At the MACE-MPA-0 (machine-learned potential) level, Y2PtAl3 intermetallic in R-3m shows a volume of 20 Å³ per atom.

At the DFT-r2SCAN level, ZrInAl2 intermetallic in I-4m2 shows a volume of 19 Å³ per atom.

Experimentally, HfRh (Pm-3m) has a volume of 16.80 Å³/atom (diffraction). According to DFT-PBEsol, HfRh intermetallic in Pmma has a volume of 17 Å³ per atom.

At the DFT-HSE06 level, Cd4HgSTe4 in R3m shows a volume of 33 Å³ per atom.

According to PBE0-1/3, Cu2ZnHfSe4 in I-4 has a volume of 23 Å³ per atom.

At the DFT-r2SCAN level, AlBi2In5P4 in P3m1 shows a volume of 29 Å³ per atom.

In the lab, Cs2PdF6 (Fm-3m) at ambient pressure shows a volume of 20.25 Å³/atom (diffraction). At the DFT-r2SCAN level, Cs2PdF6 (cesium palladium fluoride) in P-3m1 (pressure: 5 GPa) shows a volume of 16 Å³ per atom.

According to DFT-HSE06, BaI6KRbSn in R3 has a volume of 51 Å³ per atom.

At the MACE-MPA-0 (machine-learned potential) level, Ag2S2SiTe2Zn in Fmm2 shows a volume of 26 Å³ per atom.

According to DFT-PBEsol, monoclinic lutetium oxide fluoride has a volume of 13 Å³ per atom.

According to rigid-ion Morse (force field), ordered Mg0.5Zn0.5O in P4/nmm (-1.5% [100] uniaxial strain) has a volume of 9 Å³ per atom.

At the rSCAN level, Co3GeAl2 in P4/mmm shows a volume of 11 Å³ per atom.

At the DFT-r2SCAN level, ClF2Li3 in P-3m1 shows a volume of 11 Å³ per atom.

At the DFT-HSE06 level, Ca2PtPd in Fm-3m shows a volume of 22 Å³ per atom.

According to DFT-PBEsol, Fr3LaF6 (francium lanthanum fluoride) in I4/m has a volume of 26 Å³ per atom.

According to DFT-r2SCAN, ordered Mg0.75Zn0.25Se in Amm2 (-1% (010) biaxial strain) has a volume of 26 Å³ per atom.